Simulation summary

Formula	Space group	Functional	Elastic Debye temperature [K]	observed
face-centered tetragonal In	-	DFT-PBEsol	87.65	Debye temperature = 109 K (tetragonal, approximate)
CuS2	Pnnm, no. 58	DFT-PBEsol	382.6	CuS2 (Pa-3): Debye temperature = 388 K (calorimetric, low-temperature specific heat)